First-principles data

MgSc3B8 (P6/mmm) was studied in PET-OMAD-S (machine-learned potential), where its volume equals 9.7 Å³ per atom.
rock-salt burnt lime (Fm-3m) (+1.2% isotropic strain within the (001) plane) was studied in DFT (PBEsol), where its volume equals 13.9 Å³ per atom. When unstrained CaO (Fm-3m) is measured, the volume is 13.94 Å³/atom (298 K, diffraction).